Computed values

Q: What does r²SCAN0 give for SiO2 [Ama2]?
A: The calculated minimum direct band gap is 8.68 eV, the density is 2.20 g/cm^3 and the formation energy with respect to competing phases is -392 meV/atom.
Experiment gives SiO2 (P42/mnm) an optical gap of 8.75 eV (single crystal, 290 K, optical absorption threshold). Experiment gives SiO2 (hexagonal) a density of 2650 kg/m³ (298 K).

Task: estimate the DFT-PBE result for rubidium calcium tantalate [P4/mmm, No. 123].
Answer: calculated minimum direct band gap 2.66 eV

Task: estimate the PBE0 result for TcMn2RbN4 [I-42m, No. 121].
Answer: calculated minimum direct band gap 2.34 eV and density 4.99 g/cm^3

Task: estimate the r²SCAN+U result for NiCuF6 [R-3, No. 148].
Answer: calculated minimum direct band gap 1.65 eV

Q: What does DFT-r2SCAN give for Mg6CoO8 [Fm-3m]?
A: The calculated minimum direct band gap is 0.87 eV.

Q: What does DFT-HSE06 give for RhSiTe3 [R-3, No. 148]?
A: The calculated minimum direct band gap is 1.39 eV.

Q: What does DFT-HSE06 give for K2Ta3I9 [C2/m]?
A: The calculated minimum direct band gap is 1.67 eV.

Q: What does r²SCAN+U+rVV10 give for Mn2Br3Cl [P21]?
A: The calculated minimum direct band gap is 3.61 eV.

Task: estimate the DFT-HSE06 result for Cu2LiNa3S3 [P4/nmm, No. 129].
Answer: calculated minimum direct band gap 1.89 eV

Q: What does DFT-HSE06 give for LuAgLi2Cl6 [C2/m, No. 12]?
A: The calculated minimum direct band gap is 5.37 eV.

Q: What does DFT-HSE06 give for NbAlCl8 [Cmcm, No. 63]?
A: The calculated minimum direct band gap is 3.29 eV.

Q: What does DFT-PBE give for BaSi2O5 [Cmc21]?
A: The calculated minimum direct band gap is 4.49 eV.

Q: What does DFT-HSE06 give for Rb2Te7 [R-3, No. 148]?
A: The calculated minimum direct band gap is 0.81 eV.

Q: What does DFT-r2SCAN give for SrHBr [P4/nmm]?
A: The calculated minimum direct band gap is 4.27 eV.

Q: What does PBE0 give for InTl2CsF6 [R3, No. 146]?
A: The calculated minimum direct band gap is 6.36 eV, the density is 6.03 g/cm^3 and the formation energy with respect to competing phases is 2 meV/atom.

Task: estimate the DFT-HSE06 result for cesium hydroxide [Pnma, No. 62].
Answer: calculated minimum direct band gap 5.56 eV

Q: What does DFT-HSE06 give for Al2AgCl7 [Cc, No. 9]?
A: The calculated minimum direct band gap is 5.18 eV.

Q: What does DFT-r2SCAN give for Co2Rb2O5 [R32, No. 155]?
A: The calculated minimum direct band gap is 1.26 eV.

Q: What does r²SCAN+rVV10 give for CoRbBr3 [P6_3/mmc, No. 194]?
A: The calculated minimum direct band gap is 1.36 eV.

Task: estimate the DFT-HSE06 result for MgSiN2 [R-3m].
Answer: calculated minimum direct band gap 6.72 eV
In the lab, MgSiN2 (Pna21) shows a smallest direct gap of 6.35 eV (film, optical transmittance).

Q: What does r²SCAN+U+rVV10 give for Fe2(OH)2F4·3H2O [C2]?
A: The calculated minimum direct band gap is 2.93 eV.

Q: What does DFT-r2SCAN give for potassium hexafluoroantimonate [R-3, No. 148]?
A: The calculated minimum direct band gap is 6.51 eV.

Q: What does HSEsol give for KGeTaO5 [Pna2_1, No. 33]?
A: The calculated minimum direct band gap is 5.77 eV, the density is 5.08 g/cm^3 and the formation energy with respect to competing phases is -2 meV/atom.

Task: estimate the r²SCAN+U result for FeCoF6 [P-1, No. 2].
Answer: calculated minimum direct band gap 2.33 eV